formula & space group & case & theory & remark & volume [Å³/atom] & experiment \\
\hline
ZrVSn & No. 139 & - & SevenNet-0 (machine-learned potential) & doubtful: it relaxed to a cell whose proportions differ from the given one's by over 8% & 20.5 & - \\
ordered In$_3$Se$_{0.5}$S$_{1.5}$ & No. 6 & - & PET-OMAD-S (machine-learned potential) & - & 24.2 & - \\
Sr$_2$CuGe & No. 160 & - & DFT (r2SCAN) & - & 33.0 & - \\
YSc$_2$AlN$_4$ & No. 166 & (10-10) in-plane biaxial strain of +0.8% & DFT (PBEsol) & - & 11.3 & - \\
SnTe$_2$ & No. 194 & - & rVV10 & - & 33.2 & - \\
CdZnHg$_2$Se$_3$Te & No. 8 & - & hybrid DFT (HSE06) & - & 29.2 & - \\
ordered HgSe$_{0.5}$S$_{0.5}$ & No. 65 & - & r2SCAN+D3(BJ)-ATM & - & 28.8 & - \\
Ta2Ni4Al3Ge3 & I4/mmm & - & r2SCAN+rVV10 & - & 13.3 & - \\
AgNi$_2$VS$_4$ & No. 111 & - & DFT (PBEsol) & - & 19.6 & - \\
TeS$_2$ & No. 5 & - & rev-vdW-DF2 & doubtful: it relaxed to a cell whose proportions differ from the given one's by over 8% & 25.7 & - \\
ZnAl$_2$GeN$_4$ & No. 121 & - & WC & - & 11.0 & - \\
Ga & No. 2 & - & AM05 & - & 17.8 & Ga (Cmcm): volume = 18.68 Å³/atom (257 K, diffraction) \\